DFT results

Compound & Space group & Case & Method & Remark & Formation energy from the elements [eV per atom] & experiment \\
\hline
HfZr2TiS8 & Amm2 & - & SevenNet-l3i5 (machine-learned potential) & - & -1.3 & - \\
Ni$_2$CoSi$_6$ & P$\bar{3}$m1 & - & DFT (PBE) & - & -0.4 & - \\
MgGaInO$_4$ & R3m & - & DFT (PBEsol) & - & -2.1 & - \\
C11b NbSi$_2$ & - & - & DFT (PBE) & - & -0.5 & NbSi2 (P6222): formation enthalpy = -161 kJ/mol (give or take 0.017, at 298 K) \\
NaSH & Pbcm & - & PBEsol+D3(BJ) & - & -0.8 & NaSH (R-3m): formation enthalpy = -56.5 kcal/mol (298 K) \\
ordered Hf$_{0.5}$Zr$_{0.5}$N & P$\bar{6}$m2 & P$\bar{6}$m2 site ordering, fraction of unlike pairs = 17% & DFT (PBE) & - & -1.7 & - \\
AgKGeF$_6$ & F$\bar{4}$3m & - & DFT (PBE) & - & -2.3 & - \\
PbRbI$_2$Br & P4/mmm & - & DFT (PBEsol) & - & -1.2 & - \\
TaTiGe$_2$Si$_2$ & F222 & - & r2SCAN meta-GGA & - & -0.4 & - \\
NiPt$_2$Si$_6$ & Immm & - & DFT (PBEsol) & - & -0.5 & - \\
LiSbS2 & R-3m & - & r²SCAN+D3(BJ) & - & -0.8 & - \\
CoNiTe2 & R-3m & - & vdW-DF & - & 0.3 & - \\
AuPd & Imm2 & - & SCAN & doubtful: it includes the strain energy of another functional's geometry & -0.1 & - \\
HfSiO$_4$ & F$\bar{4}$3m & - & DFT (PBE) & - & -3.1 & HfSiO4 (I41/amd): formation enthalpy = -2050 kJ/mol, or -3.542 eV/atom (powder, 298 K, drop solution calorimetry) \\
Sn$_2$C$_3$Si$_3$ & P3m1 & - & MACE-MPA-0 (machine-learned potential) & - & 0.5 & - \\
SnNiYSb & I$\bar{4}$2d & - & DFT (PBE) & - & -0.4 & - \\
HfZn$_4$SiO$_8$ & I$\bar{4}$ & - & r2SCAN meta-GGA & doubtful: it includes the strain energy of another functional's geometry & -2.3 & - \\
NiAu$_2$PtSi$_4$ & Pm & - & AM05 & doubtful: it includes the strain energy of another functional's geometry & -0.3 & - \\
Ni$_3$FeLi$_2$O$_8$ & R$\bar{3}$m & - & DFT-LDA & - & -1.6 & - \\
NiTaHfSi$_2$ & I$\bar{4}$m2 & - & r2SCAN meta-GGA & doubtful: it includes the strain energy of another functional's geometry & -0.4 & - \\
AlB$_5$P$_6$ & P$\bar{6}$m2 & - & DFT-LDA & doubtful: it includes the strain energy of another functional's geometry & 0.4 & - \\
AlGaCO & P3m1 & - & revPBE & - & -0.8 & - \\
WTaSeTe3 & Pm & - & LAK & doubtful: it includes the strain energy of another functional's geometry & -0.2 & - \\
CrBrCl & P4/nmm & - & TPSS & doubtful: it includes the strain energy of another functional's geometry & -0.4 & - \\
MgGeZn$_2$O$_4$ & Pm & - & DFT (PBEsol) & - & -1.6 & - \\
Co$_8$NbTa$_2$Ti & R3m & - & DFT (PBEsol) & - & -0.3 & - \\
WZrP2O2 & Cm & - & r2SCAN meta-GGA & doubtful: it includes the strain energy of another functional's geometry & -1.4 & - \\
Hf2Ni & I4/mcm & - & TPSS & doubtful: it includes the strain energy of another functional's geometry & -0.3 & - \\
Hf$_3$PbSr$_2$O$_9$ & P4/mmm & - & r2SCAN meta-GGA & doubtful: it includes the strain energy of another functional's geometry & -3.4 & - \\
CaCo2O4 & Fd-3m & - & MS2 & doubtful: it includes the strain energy of another functional's geometry & -2.0 & - \\
Co$_4$ZrSrGe$_4$ & C2/m & - & DFT (PBEsol) & - & -0.5 & - \\
Sn$_4$NiLi & I4/mcm & - & DFT (PBE) & - & -0.2 & - \\